Computed values

According to DFT (r2SCAN), LiZn2 in Cmmm, orthorhombic has a volume of 14.0 Å³/atom.
At the HSE06 with spin-orbit coupling level, mercury(II) bromide iodide in Cmc21, orthorhombic shows a Rashba coefficient of the valence edge in HSE06 of 0.44 eV Å, an overall share of the conduction edge's spins on one axis in HSE06 of 64 %, an excess of the least direct gap over the band gap with spin-orbit coupling in HSE06 of 0.02 eV, an overall share of the valence edge's spins on one axis in HSE06 of 98 % and a valley splitting of the valence edge in HSE06 of 0.000 meV.
At the DFT (r2SCAN) level, Sr2PbSi2 in Cmmm, orthorhombic shows a width of the hyperbolic range of photon energy of 0.00 eV, a chroma C* of 5, a lightness L* of 68, a redness a* of 0.00, a yellowness b* of -5 and a least plasma energy over polarisations of 3.56 eV.
At the DFT (r2SCAN) level, Pb2VO2(SeO3)2Cl in P21 shows an energy of formation of -1.47 eV/atom.
At the r2SCAN, from the optical spectrum level, Cr3Si-type Nb3Sb shows a plasma energy of the free electrons of 2.43 eV.
At the isotropic Eliashberg theory in r2SCAN level, LiCuH3 in Pm-3m, cubic shows a superconducting temperature by isotropic Eliashberg theory of 19.4 K.
At the r2SCANh level, chalcopyrite copper iron sulfide shows a band gap by r2SCANh of 1.30 eV and an excess of the least direct gap over the band gap by r2SCANh of 0.17 eV. In the lab, it shows a band gap of 0.53 eV.
At the DFT (r2SCAN) level, MgGa8 in I4/mmm shows an energy of formation of 0.07 eV/atom.
At the r2SCAN+rVV10 level, Sb4Te3 in R-3m, rhombohedral shows a density of 6.41 g/cm³, an energy above competing phases of 6 meV/atom, a cohesive energy of 2.76 eV/atom and a states at Fermi level of 0.03 per eV per atom.
At the DFT (PBE) level, Ca2PtBi in P4/mmm shows a density of 7.78 g/cm³, an energy above competing phases of 191 meV/atom, a cohesive energy of 3.67 eV/atom and a states at Fermi level of 0.39 per eV per atom.
At the hybrid DFT (HSE06) level, Pb2GeSe3 in P-3m1, trigonal shows a theoretical band gap of 0.48 eV.
At the hybrid DFT (HSE06) level, elpasolite K2NaInF6 shows an energy of formation of -2.84 eV/atom.
At the r2SCAN+rVV10 level, LuBeAlC2 in P2/m, monoclinic shows a volume of 11.1 Å³/atom.
According to r2SCAN, of the electrons alone, at long wavelengths, LiB13C2 in Imma, orthorhombic has a refractive index of 2.583 and a birefringence of 0.103.
According to DFT (r2SCAN), Ga2(HPO3)3·4H2O in P21, monoclinic has a density of 2.57 g/cm³, an energy above competing phases of 3 meV/atom and a cohesive energy of 4.22 eV/atom.
At the DFT (PBEsol) level, V6TcSi in Pm-3, cubic shows a coherence length without defects of 213 nm, a product of λ and the phonons' mean square energy of 353 meV², a spread of the superconducting gap over the Fermi surface of 52 %, a London penetration depth without defects of 71 nm and a logarithmic mean energy of the phonons that couple of 25.4 meV.
At the DFT (r2SCAN) level, Sr4In2N in Cmmm shows a net moment of 0.00 μB/atom.
According to DFT (r2SCAN), SrCdGe2O6 in R3, rhombohedral has an electronic permittivity by r2SCAN of 3.94.
According to r2SCAN+D4, zinc diarsenide in Pna21, orthorhombic has a volume of 23.0 Å³/atom. In the lab, ZnAs2 (P21/c) shows a volume of 23.29 Å³/atom (diffraction).
At the a learned potential, which relaxed it where DFT didn't level, Tc6CoGe in Pmm2, orthorhombic shows a volume, as a learned potential alone relaxes it of 13.74 Å³ per atom, a formation energy, as a learned potential alone relaxes it of -0.005 eV per atom and an energy above rivals, as a learned potential alone relaxes it of 65 meV per atom.
According to DFT (r2SCAN), cobaltite (cobalt sulfarsenide) (temperature: 300) has a lattice thermal conductivity in its best direction at 300 K by the Boltzmann equation in r2SCAN of 32.23 W/(m K), a lattice thermal conductivity in its worst direction at 300 K by the Boltzmann equation in r2SCAN of 26.96 W/(m K), a ratio of the best direction's lattice thermal conductivity to the worst's at 300 K by the Boltzmann equation in r2SCAN of 1.20, a mean lattice thermal conductivity with one isotope of each element at 300 K by the Boltzmann equation in r2SCAN of 29.65 W/(m K), a mean width of the phonons, as a share of their frequency, at 300 K by the Boltzmann equation in r2SCAN of 0.2 % and a share of the lattice thermal conductivity that is tunnelling between modes at 300 K by the Boltzmann equation in r2SCAN of 0.0 %.
At the DFT (r2SCAN) level, TeCl6 in R-3, rhombohedral shows a field gradient Vzz at Cl of 33.67 10²¹ V/m², an asymmetry η of the gradient at Cl of 0.04, a quadrupole resonance frequency of ³⁵Cl of 33.26 MHz and a quadrupole coupling of ³⁵Cl of 66.51 MHz.
At the r2SCAN+rVV10 level, Li3PbI5 in Cm, monoclinic shows a net moment of 0.00 μB/atom.
At the DFT (r2SCAN) level, PbSn2GeS4 in Pmc21 shows a density of 5.32 g/cm³, an energy above competing phases of 35 meV/atom and a cohesive energy of 3.60 eV/atom.
According to DFT (PBEsol), LaCuSi3 in I4mm has a logarithmic mean energy of the phonons that couple of 18.0 meV, a London penetration depth without defects of 45 nm, a coherence length without defects of 245 nm, a spread of the superconducting gap over the Fermi surface of 37 % and a product of λ and the phonons' mean square energy of 334 meV².
At the DFT (PBEsol) level, Li5Sr in P6/mmm, hexagonal shows a logarithmic mean energy of the phonons that couple of 17.2 meV and a product of λ and the phonons' mean square energy of 163 meV².
At the r2SCAN+rVV10 level, CsTaSeF4 in P4/m, tetragonal shows an energy of formation of -2.90 eV/atom.
According to DFT (r2SCAN), Y2PtC in P63/mmc, hexagonal has a net moment of 0.00 μB/atom.
According to DFT (r2SCAN), HfTiRe in I4mm has a largest atomic moment of 0.54 μB, a magnetisation of 0.26 T, a size of the spin polarisation at Fermi level of 39 % and a lead of parallel spins over the best other order of 5 meV per magnetic atom.
At the DFT (r2SCAN) level, ThAsN in I4/mmm, tetragonal shows an energy of formation of -1.50 eV/atom.
At the DFT (r2SCAN) level, Sr2YVO6 in P21/c (remark: without LO-TO splitting) shows a top optical phonon of 780 cm-1.
At the DFT (r2SCAN) level, AgPbTeI in P3m1 shows a net moment of 0.00 μB/atom.